First-principles data

monoclinic Na2LaBiTeS3 in Pm, #6 (-0.5% uniaxial strain along [001]) was studied in DFT (r2SCAN) (remark: without LO-TO splitting), where its highest-frequency Γ mode without LO–TO splitting equals 249 cm⁻¹.
Experimentally, unstrained GeO2 (rutile, P42/mnm) has a highest zone-centre phonon of 870 cm⁻¹ (single crystal, nonpolarized backscattering Raman). Within DFT (r2SCAN), beta-cristobalite-type germanium(IV) oxide in I-42d, #122 (+1% biaxial strain in the (001) plane) (remark: without LO-TO splitting) is found to have a highest-frequency Γ mode without LO–TO splitting of 933 cm⁻¹.
tetragonal YRhGe3 in I4mm, #107 was studied in PET-MAD-S 1.6 (machine-learned potential) (remark: without LO-TO splitting), where its highest-frequency Γ mode without LO–TO splitting equals 278 cm⁻¹.
hexagonal HfCuGe in P6_3/mmc, #194 was studied in PET-OMat-S (machine-learned potential) (remark: without LO-TO splitting), where its highest-frequency Γ mode without LO–TO splitting equals 278 cm⁻¹.
hexagonal BaAuSn in P6_3/mmc, #194 was studied in DFT-PBEsol (remark: without LO-TO splitting), where its highest-frequency Γ mode without LO–TO splitting equals 158 cm⁻¹.
MgSiPBi in I212121 was studied in DFT-PBEsol (remark: without LO-TO splitting), where its highest-frequency Γ mode without LO–TO splitting equals 423 cm⁻¹.
Within DFT-PBEsol, monoclinic CsRbMg3SiAs4 in P2, #3 (+3% shear strain between [010] and [100]) (remark: without LO-TO splitting) is found to have a highest-frequency Γ mode without LO–TO splitting of 371 cm⁻¹.
Within DFT-PBEsol, tetragonal ScAsO4 (scandium orthoarsenate) in I4_1/a, #88 (remark: without LO-TO splitting) is found to have a highest-frequency Γ mode without LO–TO splitting of 786 cm⁻¹.
trigonal BaMgAg2Al2 in P-3m1, #164 was studied in DFT-PBEsol (remark: without LO-TO splitting), where its highest-frequency Γ mode without LO–TO splitting equals 269 cm⁻¹.
Within PET-MAD-S 1.6 (machine-learned potential), monoclinic OsRuP4 in P2/m, #10 (remark: without LO-TO splitting) is found to have a highest-frequency Γ mode without LO–TO splitting of 503 cm⁻¹.
SnGeSi6 in Pmm2 (at 3 GPa) was studied in DFT (r2SCAN) (remark: without LO-TO splitting), where its highest-frequency Γ mode without LO–TO splitting equals 503 cm⁻¹.
rhombohedral Mg3Zn4S5Se2 in R3m, #160 (+2.4% shear strain between [0001] and [11-20]) was studied in DFT-PBEsol (remark: without LO-TO splitting), where its highest-frequency Γ mode without LO–TO splitting equals 396 cm⁻¹.
triclinic Mg2Zn3CdS2Se4 in P1, #1 (-3% biaxial strain in the (100) plane) was studied in DFT-PBEsol (remark: without LO-TO splitting), where its highest-frequency Γ mode without LO–TO splitting equals 370 cm⁻¹.
Within SevenNet-l3i5 (machine-learned potential), rhombohedral Nb2TaMo4 in R3m, #160 (remark: without LO-TO splitting) is found to have a highest-frequency Γ mode without LO–TO splitting of 233 cm⁻¹.
Pt2Cu in I4/mmm was studied in MACE-MPA-0 (machine-learned potential) (remark: without LO-TO splitting), where its highest-frequency Γ mode without LO–TO splitting equals 204 cm⁻¹.
trigonal CaAg2Se2 in P-3m1, #164 was studied in hybrid DFT (HSE06) (remark: without LO-TO splitting), where its highest-frequency Γ mode without LO–TO splitting equals 189 cm⁻¹.
Within DFT-PBEsol, tetragonal ScAlN2 in I4_1/amd, #141 (remark: without LO-TO splitting) is found to have a highest-frequency Γ mode without LO–TO splitting of 633 cm⁻¹.
Within HSE12, trigonal MgBeAsH in P3m1, #156 (remark: without LO-TO splitting) is found to have a highest-frequency Γ mode without LO–TO splitting of 1582 cm⁻¹.
Within DFT-PBEsol, tetragonal MgGa2SiN4 in I-42m, #121 (-1.5% biaxial strain in the (001) plane) (remark: without LO-TO splitting) is found to have a highest-frequency Γ mode without LO–TO splitting of 805 cm⁻¹.
monoclinic Sr2TaNbF14 in Pm, #6 (-0.75% biaxial strain in the (001) plane) was studied in DFT-PBEsol (remark: without LO-TO splitting), where its highest-frequency Γ mode without LO–TO splitting equals 650 cm⁻¹.
Within PET-OMat-S (machine-learned potential), orthorhombic Ga3Al2P3Sb2 in Imm2, #44 (-3% biaxial strain in the (001) plane, other dimensions held) (remark: without LO-TO splitting) is found to have a highest-frequency Γ mode without LO–TO splitting of 432 cm⁻¹.
monoclinic Cd2GeO4 (cadmium orthogermanate) in C2/m, #12 (on the lattice of Cd2HfO4) was studied in DFT-PBEsol (remark: without LO-TO splitting), where its highest-frequency Γ mode without LO–TO splitting equals 614 cm⁻¹.
trigonal Ge3SeTe2 in P3m1, #156 (+2.4% biaxial strain in the (0001) plane, other dimensions held) was studied in hybrid DFT (HSE06) (remark: without LO-TO splitting), where its highest-frequency Γ mode without LO–TO splitting equals 185 cm⁻¹.
Within SevenNet-0 (machine-learned potential), tetragonal BaNi2Sn2O7 in I4/mmm, #139 (remark: not the ground state; without LO-TO splitting) is found to have a highest-frequency Γ mode without LO–TO splitting of 615 cm⁻¹.